Computed values

## FeCrTeO6 (space group P-421m)
r2SCAN+U results
formation energy: -1.71 eV/atom

## rock-salt cesium fluoride (space group Fm-3m)
B3LYP results
formation energy: -2.82 eV/atom
expt.: formation enthalpy -554.8 kJ/mol (298 K, thermochemical table)